Calculated properties

With r²SCAN+U, we obtain for NiFe3O5F (space group P21/c) a maximum magnetic moment on an individual atom of 3.88 μ_B, a J$_s$ of 0.00 T and an energy of the lowest non-ferromagnetic order relative to the ferromagnetic state of -197 meV per magnetic atom.

With PBE linear response, we obtain for YMn₃CoB (space group P6/mmm, no. 191) (transition: Curie) a Weiss temperature from linear-response exchange parameters of 106 K.

With DFT (r2SCAN), we obtain for CaPbCl4 (space group I41/amd) a r2SCAN electronic dielectric constant of 3.67.

With DFT (r2SCAN), we obtain for tetragonal SrCd$_2$Ge$_2$ (space group I4/mmm) an average volume per atom of 24 Å^3/atom. As measured, it has a volume of 24.18 Å³/atom (diffraction).

Calculations on Ag3BiS3 (space group P2/c) with r²SCAN+rVV10 yield an average volume per atom of 23 Å^3/atom.

Calculations on tetragonal dicalcium manganate (Ca$_2$MnO$_4$) (space group I4/mmm) with r²SCAN+U yield a bulk modulus of 159 GPa.

With r²SCAN+rVV10, we obtain for trigonal MgMnInTe$_3$ (space group P3m1) a density of 4.82 g/cm^3, a signed distance to the hull of all other phases (positive above) of 43 meV per atom and a cohesive energy of the solid of 3.20 eV per atom.

Calculations on triclinic TiCCl$_4$F$_4$ (space group P-1) with r²SCAN+D4 yield an average volume per atom of 20 Å^3/atom.

With DFT (r2SCAN), we obtain for rhombohedral Ca$_8$NiP (space group R3m) a density of 1.89 g/cm^3 and a cohesive energy of the solid of 2.73 eV per atom.

Calculations on tetragonal K$_2$MgH$_4$ (space group I4/mmm) with a fit to the RPA's screening (on r²SCAN's bands) yield an inverse screening length of 1.19 Å⁻¹.

Calculations on orthorhombic NaAu$_3$S$_2$ (space group Ibam) with r²SCAN+rVV10 yield a net magnetization of 0.0 Bohr magnetons per atom.

Calculations on CsK2Au3As2 (space group R-3m) with DFT (r2SCAN) yield a formation energy of -0.6 eV per atom.

Calculations on triclinic GaGeI$_3$Br$_2$ (space group P-1) with r²SCAN+D4 yield a density of 4.33 g/cm^3 and a signed distance to the hull of all other phases (positive above) of 19 meV per atom.

With DFT (r2SCAN), we obtain for monoclinic silver carbonate (Ag$_2$CO$_3$) (space group P2$_1$/m) an average volume per atom of 13 Å^3/atom. When it is measured, the volume is 12.57 Å³/atom (diffraction).

Calculations on orthorhombic WBeB (space group Pnma) with DFT (r2SCAN) yield a density of 11.92 g/cm^3, a cohesive energy of the solid of 6.30 eV per atom and a DOS(E$_F$) of 0.28 per eV per atom.

With DFT (r2SCAN), we obtain for Cs2HgSn (space group Cmcm) (no spin) a formation energy of -0.4 eV per atom.